Calculated properties

crystal	space group	case	theory	remark	result	observed
CaRuO4	No. 141	-	r2SCAN	-	lattice parameter along the a axis 7.363 angstrom; unit-cell edge length c 6.513 angstrom	-
Ca2Zn2P3	No. 2	As replacing P (next to 3 Ca and 4 Zn), 1 out of 12	r2SCAN	-	lattice parameter along the a axis 4.051 angstrom; unit-cell parameter b 7.876 angstrom; unit-cell edge length c 9.347 angstrom; average distance from the dopant site to its 7 nearest neighbors 2.695 angstrom; per-atom volume change ΔV/V0 0.771 %	-
In2BP3	No. 119	-	r2SCAN	-	lattice parameter along the a axis 3.769 angstrom; unit-cell edge length c 17.23 angstrom	-
CrCdO6I	P312	-	HSE06	not the ground state	lattice parameter along the a axis 5.095 angstrom; unit-cell edge length c 4.865 angstrom; ρ_calc 5.880 g/cm³; mean NN distance 1.937 angstrom; shortest interatomic contact 1.875 angstrom	-
ordered Ca3Ga0.5Al0.5	No. 139	-	r2SCAN	-	lattice parameter along the a axis 5.316 angstrom; unit-cell edge length c 19.10 angstrom; ρ_calc 2.074 g/cm³; mean NN distance 3.340 angstrom; shortest interatomic contact 3.200 angstrom	-
Al2VO5	Cmcm	-	r2SCAN	-	lattice parameter along the a axis 3.543 angstrom; unit-cell parameter b 9.327 angstrom; unit-cell edge length c 9.712 angstrom; ρ_calc 3.827 g/cm³; mean NN distance 1.827 angstrom; shortest interatomic contact 1.802 angstrom	-
Sr2Pt4Zn3Al	No. 115	Cu replacing Pt (site 2 of 3), x_Cu = 5%	r2SCAN	-	lattice parameter along the a axis 4.270 angstrom; unit-cell edge length c 10.63 angstrom; average distance from the dopant site to its 4 nearest neighbors 2.507 angstrom; per-atom volume change ΔV/V0 -0.020 %	-
YMnCrSi2	I-4m2	Cu substituting for Mn, 1 in 5	r2SCAN	-	lattice parameter along the a axis 4.001 angstrom; unit-cell edge length c 10.48 angstrom; average distance from the dopant site to its 4 nearest neighbors 2.416 angstrom; per-atom volume change ΔV/V0 -0.574 %	-
Hf2Zr2S5Se3	No. 156	As replacing S (site 5 of 5), 1 out of 15	r2SCAN+D3(BJ)	-	lattice parameter along the a axis 3.707 angstrom; unit-cell edge length c 23.80 angstrom; average distance from the dopant site to its 3 nearest neighbors 2.673 angstrom; per-atom volume change ΔV/V0 0.093 %	-
1T-VSe2	P-3m1	P substituting for Se, 1 in 18	r2SCAN+D3(BJ)	-	lattice parameter along the a axis 3.380 angstrom; unit-cell edge length c 6.060 angstrom; average distance from the dopant site to its 3 nearest neighbors 2.351 angstrom; per-atom volume change ΔV/V0 -1.487 %	-
In2Ga5Sb7	P1	-	r2SCAN	-	lattice parameter along the a axis 6.254 angstrom; unit-cell parameter b 7.659 angstrom; unit-cell edge length c 9.875 angstrom	-
YbOs2Si2	No. 139	-	r2SCAN	-	lattice parameter along the a axis 4.181 angstrom; unit-cell edge length c 9.559 angstrom	a = 4.115, c = 9.616 Å
silica	No. 141	-	HSE06	-	lattice parameter along the a axis 7.121 angstrom; unit-cell edge length c 17.76 angstrom	-
Zr4FeGa	No. 124	-	r2SCAN	-	lattice parameter along the a axis 6.483 angstrom; unit-cell edge length c 5.649 angstrom	-
Sr2HfSnO6	P21/c	Sc substituting for Hf, 1 in 4	r2SCAN	-	lattice parameter along the a axis 5.748 angstrom; unit-cell parameter b 5.762 angstrom; unit-cell edge length c 9.955 angstrom; average distance from the dopant site to its 6 nearest neighbors 2.090 angstrom; per-atom volume change ΔV/V0 0.140 %	-
Co2In3	No. 164	-	r2SCAN	-	lattice parameter along the a axis 4.400 angstrom; unit-cell edge length c 5.325 angstrom	-
6H-zinc sulfide	No. 186	Hg replacing Zn (site 1 of 3), x_Hg = 16.7%	HSE06	-	lattice parameter along the a axis 3.885 angstrom; unit-cell edge length c 19.18 angstrom; average distance from the dopant site to its 4 nearest neighbors 2.511 angstrom; per-atom volume change ΔV/V0 4.588 %	-
Hg3Zn3Se2Te4	Pmm2	-	r2SCAN	-	lattice parameter along the a axis 4.367 angstrom; unit-cell parameter b 4.382 angstrom; unit-cell edge length c 18.64 angstrom	-
MnAu5Cu	P4/mmm	-	PBEsol	-	lattice parameter along the a axis 4.074 angstrom; unit-cell edge length c 7.013 angstrom	-
WNi2	Immm	-	r2SCAN	-	lattice parameter along the a axis 2.632 angstrom; unit-cell parameter b 3.606 angstrom; unit-cell edge length c 7.653 angstrom; ρ_calc 13.77 g/cm³; mean NN distance 2.531 angstrom; shortest interatomic contact 2.531 angstrom	-
MgCu2SiS4	No. 121	Sb replacing Si, 1 out of 4	r2SCAN	-	lattice parameter along the a axis 5.425 angstrom; unit-cell edge length c 10.45 angstrom; average distance from the dopant site to its 4 nearest neighbors 2.516 angstrom; per-atom volume change ΔV/V0 3.499 %	-
manganese dicyanamide	No. 136	B replacing C, x_B = 12.5%	HSE06	not the ground state	lattice parameter along the a axis 7.114 angstrom; unit-cell edge length c 7.303 angstrom; average distance from the dopant site to its 2 nearest neighbors 1.328 angstrom; per-atom volume change ΔV/V0 -3.075 %	-
MoAl5	No. 182	Li replacing Al (site 2 of 3), x_Li = 10%	r2SCAN	-	lattice parameter along the a axis 4.878 angstrom; unit-cell edge length c 8.775 angstrom; average distance from the dopant site to its 12 nearest neighbors 2.759 angstrom; per-atom volume change ΔV/V0 -0.408 %	-
Y2CoZn	No. 225	Ni replacing Co, 1 out of 8	r2SCAN	-	lattice parameter along the a axis 6.882 angstrom; average distance from the dopant site to its 8 nearest neighbors 2.997 angstrom; per-atom volume change ΔV/V0 0.312 %	-